First-principles data

Compound	Symmetry	measured	Method	Result
Ra2CuCl6	P21/c	-	r2SCAN+U+rVV10	sizes of spin moments (with spin-orbit coupling, Cu) 0.60 μB; net spin moment (with spin-orbit coupling) 1.00 μB per formula unit
BaPd	P6_3/mmc, no. 194	-	r2SCAN	absorption of a small sphere in water (400 to 700 nm) 20 μm²/μm³; absorption of a small sphere in water (700 to 1350 nm) 7.9 μm²/μm³
EuYbH2Br2	P4mm, no. 99	-	r2SCAN	site moments (Eu) 6.69 μB
ScMgSn	Pnma	-	r2SCAN	sizes of spin moments (with spin-orbit coupling, Sc) 0.24 μB; net spin moment (with spin-orbit coupling) 0.46 μB per formula unit
Ca2Ni2Zn3	C2/m	-	r2SCAN	states at the Fermi level per eV per atom of its element (Ca 3d) 0.42; states at the Fermi level per eV per atom of its element (Ni 3d) 0.50; states at the Fermi level per eV per atom of its element (Zn 3d) 0.011
Lu2ZrO5	Cmcm	-	GW (G0W0@r2SCAN)	calculated least direct gap 6.47 eV; quasiparticle weight at valence top 0.77; quasiparticle weight at conduction bottom 0.85; calculated band gap with spin-orbit coupling 6.10 eV; calculated least direct gap with spin-orbit coupling 6.30 eV
C4H8Br2CdN8	P2_1/c, no. 14	-	r2SCAN+rVV10	elastic constant (C46) -5.4 GPa
Cs2VO(P2O7)	Pnma, no. 62	-	r2SCAN+U	other spins edge below the valence band top 1.46 eV; other spins edge above the conduction band bottom 0.71 eV
Rb5GdCr4O16	P2/m	-	r2SCAN	electron mass (along b) 3.3 m_e; electron mass (at 10° from a) 8.8 m_e; electron mass (at 10° from the normal to the ab plane) 26 m_e
ilmenite-type NaMgCl3	-	-	r2SCAN	shear modulus 15.0 GPa; Young's modulus 38.8 GPa; Poisson ratio 0.29; density 2.24 g/cm³; hydrostatic bulk modulus 31.3 GPa; universal anisotropy index 0.24
Mg3VO4	Cmmm, no. 65	-	r2SCAN	mean field temperature 593 K; Curie Weiss temperature -553 K
monoclinic rubidium molybdate	-	volume = 20.24 Å³/atom (diffraction)	r2SCAN	volume 20.2 Å³/atom